Simulation summary

1. Y₃Ag₃SnSe₈ (R3̄m, #166), Pb on the Ag site, 1-in-6 replacement: HSE calculated width of the largest electronic gap close to E_F 0.831 eV, calculated energy of the lowest unoccupied state relative to the highest occupied state 0.000 eV
2. rutile-type silicon(IV) oxide: PBEsol+SOC calculated width of the largest electronic gap close to E_F 5.511 eV, calculated energy of the lowest unoccupied state relative to the highest occupied state 5.511 eV [measured: optical gap 8.75 eV (single crystal, 290 K, optical absorption threshold)]
3. In₃GaN₄ (P4̄m2, #115), neutral In monovacancy (site 2 of 2), 32 atoms per supercell: HSE calculated width of the largest electronic gap close to E_F 0.283 eV, calculated energy of the lowest unoccupied state relative to the highest occupied state 0.000 eV, total magnetization of the cell 3 Bohr magnetons, maximum site-projected spin moment 0.511 Bohr magnetons
4. strontium zincate (SrZnO₂) (P3₁21, #152): HSE calculated width of the largest electronic gap close to E_F 3.855 eV, calculated energy of the lowest unoccupied state relative to the highest occupied state 3.855 eV [measured: SrZnO2 (Pnma): band gap 3.95 eV (nanostructure, optical absorption edge)]
5. MgCd₂Se₃ (P1, #1), Bi on the Se site (site 1 of 6), 1-in-12 replacement: HSE (remark: doubtful) calculated width of the largest electronic gap close to E_F 0.304 eV, total magnetization of the cell 1 Bohr magnetons
6. tilasite (CaMgAsO₄F), Ge on the As site, 1-in-4 replacement: HSE calculated width of the largest electronic gap close to E_F 3.810 eV, calculated energy of the lowest unoccupied state relative to the highest occupied state 2.396 eV, total magnetization of the cell 1 Bohr magnetons, maximum site-projected spin moment 0.451 Bohr magnetons
7. Hf₃SnO₈ (P2, #3): r2SCANh calculated width of the largest electronic gap close to E_F 5.313 eV, calculated energy of the lowest unoccupied state relative to the highest occupied state 5.313 eV
8. double perovskite Ba₂MgTeO₆, Ta on the Te site, 1-in-4 replacement: r2SCAN+D3(BJ)-ATM calculated width of the largest electronic gap close to E_F 3.411 eV, calculated energy of the lowest unoccupied state relative to the highest occupied state 0.000 eV
9. AuCuTeSe3 (P21/m): HSE (remark: doubtful) calculated width of the largest electronic gap close to E_F 0.399 eV, calculated energy of the lowest unoccupied state relative to the highest occupied state 0.399 eV
10. CdZn₂S₃ (Cm, #8), neutral S monovacancy (site 6 of 6), 36 atoms per supercell: DD-RSH-CAM calculated width of the largest electronic gap close to E_F 3.719 eV, calculated energy of the lowest unoccupied state relative to the highest occupied state 3.719 eV
11. In₄GaAl₃N₈ (P3m1, #156), Sn on the Al site (site 3 of 3), 1-in-9 replacement: HSE calculated width of the largest electronic gap close to E_F 0.974 eV, calculated energy of the lowest unoccupied state relative to the highest occupied state 0.000 eV
12. TiGeO₄ (Pmc2₁, #26), Se on the O site (next to 2 Ge and 1 Ti), 1-in-16 replacement: HSE calculated width of the largest electronic gap close to E_F 3.737 eV, calculated energy of the lowest unoccupied state relative to the highest occupied state 3.737 eV